Simulation summary

Formula  Symmetry  Case  Theory  Result  experimental value
K2MnO3  C2/c  -  r²SCAN+U  magnetic moment per atom 0.00 μ_B/atom  -
Fe₅O₈  C2/m  -  r2SCAN meta-GGA  magnetic moment per atom 0.00 μ_B/atom  -
In₂Se₂S  I4₁md  -  HSEsol  magnetic moment per atom 0.00 μ_B/atom  -
In₆AlIrSiO₈  F4̄3m  -  DFT (PBE)  density 6.86 g/cm3; cohesive energy 4.82 eV per atom  -
FeSeI  Pmn2₁  -  r²SCAN+rVV10  average volume per atom 29.9 Å³ per atom  -
RbLuMnTe₃  Cmcm  -  r²SCAN+rVV10  magnetic moment per atom 0.00 μ_B/atom  -
Co₂F₅  C2/c  -  r²SCAN+U  current spin polarization P (maximized over direction) 0.0 %; maximum altermagnetic spin splitting 0.00 eV; average altermagnetic spin splitting 0.000 eV; energy gain of the most stable altermagnetic configuration over the lowest non-altermagnetic one -2.1 meV per magnetic atom  -
Zr₅Al₃B  P6₃/mcm  -  r2SCAN meta-GGA  average volume per atom 18.9 Å³ per atom  -
Li2Zn(CO3)2  P-1  -  HSE06 hybrid DFT  calculated bandgap energy 6.23 eV  -
MnAuGa  P6̄2m  -  r2SCAN meta-GGA  formation enthalpy -0.28 eV per atom  -
V₃Ni₄Sb₄  P4̄3m  double counting: fixed, kelvin: 600  PBEsol+DMFT at 600 K with a fixed double counting  minimum of the magnetic-ion character at the VBM and at the CBM (DMFT, 0 if gapless or if the gap is set by a wide band) 0.0 %  -
Sc₂As  P4/nmm  -  DFT (PBE)  magnetic moment per atom 0.00 μ_B/atom  -
LaSn  Pnma  -  DFT (PBE)  magnetic moment per atom 0.00 μ_B/atom  -
CaPdH₂  Pmma  -  r2SCAN meta-GGA  average volume per atom 12.1 Å³ per atom  -
RbInTe2  I4/mcm  -  DFT (PBE)  magnetic moment per atom 0.00 μ_B/atom  -
strontium hafnium oxide  Pnma  -  HSE06 hybrid DFT  calculated direct gap Eg^dir 5.87 eV; density 7.64 g/cm3; energy above the convex hull of competing phases -46 meV atom⁻¹  density 7.6 g/cm³ (orthorhombic perovskite); SrHfO3 (Pnma): band gap 6.1 eV (film, spectroscopic ellipsometry)